Computed values

Crystal	Symmetry	Case	Functional	Remark	Result	lab value
Mg2Sc2MoWO8	#12	at 15 GPa	HSE06	not the ground state	maximum first-shell Mg–neighbour separation r_max 1.918 Å; volume strain εV -7.509 %	-
CrSiTe3	#148	+2.4% uniaxial strain along [1-100]	r2SCAN+D3(BJ)	-	mean strain normal to the load axis -0.646 %	-
Sr6SSe3Te2	#12	-	PBEsol	-	average high-frequency dielectric constant 5.638; mean long-wavelength refractive index 2.374	-
CaHgZn2Te4	#82	-	PBEsol	doubtful	average high-frequency dielectric constant 8.957; lattice thermal conductivity at 300 K, averaged over x, y and z 0.604 W/(m K); in-plane (⊥ c) lattice thermal conductivity at 300 K 0.665 W/(m K); κL along the c axis at 300 K 0.483 W/(m K); κl,avg (300 K, no isotope scattering) 0.606 W/(m K); mean long-wavelength refractive index 2.993	-
TaNbAgCl12	#1	-	r2SCAN+D3(BJ)-ATM	doubtful: the average over energy may be far from the value at the Fermi level itself, and can even change the other way	electronic DOS in a window of about ±0.4 eV centered on the Fermi energy 0.198 states/eV per atom	-
Cd3HgS2Te2	#156	+2% uniaxial strain along [0001]	Stillinger-Weber (force field)	without LO-TO splitting	highest Γ-point phonon frequency 347 cm-1	-
AlBN2	#115	-	LDA	-	calculated smallest valence-to-conduction band gap at the same k-point 2.965 eV	-
Tl2ZrF6	P-3m1	at 5 GPa	SOGGA	-	lowest zone-centre optic mode frequency (negative when imaginary) 53.20 cm-1; average high-frequency dielectric constant 3.407; mean long-wavelength refractive index 1.846; extraordinary minus ordinary refractive index -0.052	-
TaAs	I41md	+3% shear strain between [001] and [110]	r2SCAN	without LO-TO splitting	highest Γ-point phonon frequency 260 cm-1	unstrained TaAs (non-centrosymmetric body-centred tetragonal, I41md): highest zone-centre phonon 260.9 cm⁻¹ (single crystal, 300 K, polarized Raman scattering)
Na2CaGeCl6	R3	-	r2SCAN	-	hole effective mass mh* harmonically averaged over directions 2.962 m0	-
CuAlW2O8	#15	-	HSEsol	-	me* 1.57 m0	-
Y3C	Immm	-	r2SCAN	without LO-TO splitting	highest Γ-point phonon frequency 386 cm-1	-
V2AlZn5	#21	-	r2SCAN	without LO-TO splitting	highest Γ-point phonon frequency 294 cm-1	-
Cs3RbAu2AsP	#6	-	OFR2	-	me* 0.40 m0	-
InSbSe4	C2/m	-	rVV10	-	electronic DOS in a window of about ±0.2 eV centered on the Fermi energy 0.385 states/eV per atom	-
WSnS2Te2	#5	-	TM	doubtful	me* 1.20 m0	-
Na2MgC2O6	#148	-	optB88-vdW	-	cell volume per atom 10.6 A^3/atom	volume 10.54 Å³/atom (diffraction)
YMoN3	#40	+1.5% biaxial strain in the (010) plane	PBEsol	without LO-TO splitting	highest Γ-point phonon frequency 907 cm-1	-
Al7As4Sb3	R3m	on the lattice of Al7P4Sb3	r2SCAN+rVV10	-	calculated smallest valence-to-conduction band gap at the same k-point 1.131 eV	-
SrMgAu2Ga2	#164	-	PBEsol	-	in-plane ρ0 × λ (⊥ c) 10.93 10⁻¹⁶ Ω m²; product of resistivity and electron mean free path along the c direction 49.58 10⁻¹⁶ Ω m²; ν_VRH 0.298; polycrystalline longitudinal elastic wave velocity vl 3.627 km/s; S-wave velocity of the polycrystalline material 1.945 km/s; θD from elastic constants 234.6 K	-
TaAl	#129	on the lattice of WAl	PBEsol	-	electronic DOS in a window of about ±0.2 eV centered on the Fermi energy 0.741 states/eV per atom; average band velocity magnitude at EF 4.548 10⁵ m/s; Drude plasma energy ħω_p averaged over directions 5.628 eV; intraband plasma energy for polarisation parallel to the basal plane 6.096 eV; ωp ∥ c 4.548 eV; ρ0λ averaged over transport directions 7.671 10⁻¹⁶ Ω m²	-
La4N2S3	C2/c	-1.5% uniaxial strain along [010]	r2SCAN	-	E_strained − E_unstrained 1.860 meV per atom; uniaxial stress σ (positive in tension) -1.672 GPa	-
Ba2PbSiSe6	C2	-	WC	-	enthalpy of formation -0.95 eV/atom	-
Hf2TiAl	#225	-	PBEsol	-	enthalpy of formation -0.10 eV/atom	-
Bi2VSbO8	#82	at 20 GPa	mBEEF	-	cell volume per atom 11.8 A^3/atom	-
Y2InCu3O6	#12	-	r2SCAN	-	average high-frequency dielectric constant 4.766; mean long-wavelength refractive index 2.183	-
alpha-PbO	P4/nmm	+1.6% uniaxial strain along [100]	HSE06	-	calculated smallest valence-to-conduction band gap at the same k-point 3.288 eV	unstrained PbO (P4/nmm): smallest direct gap 2.84 eV (300 K, optical absorption)
Heusler HfPd2Al	-	-	HSE06	-	calculated E_gap 0.00 eV	band gap 0 eV (L2_1, a metal, no gap)
A15 Ta3Pt	-	-	PBEsol	-	ν_VRH 0.313; polycrystalline longitudinal elastic wave velocity vl 4.602 km/s; S-wave velocity of the polycrystalline material 2.400 km/s; θD from elastic constants 311.3 K	-
Ba2SrAu3O6	C2/m	-	r2SCAN	-	crystal density 6.583 g cm⁻³; mean distance to the closest neighbouring atom 2.088 Å; lattice parameter a 7.128 Å; unit cell dimension b 12.34 Å; cell length c 6.471 Å; lattice angle β of the conventional cell 111.6 deg	-
Hf4AlC2Se	#187	-	TASK	-	electronic DOS in a window of about ±0.2 eV centered on the Fermi energy 0.166 states/eV per atom	-
stibnite Sb2S3	-	-	r2SCAN+D4	-	calculated E_gap 1.51 eV	band gap 1.7 eV (orthorhombic stibnite, single crystal, optical absorption)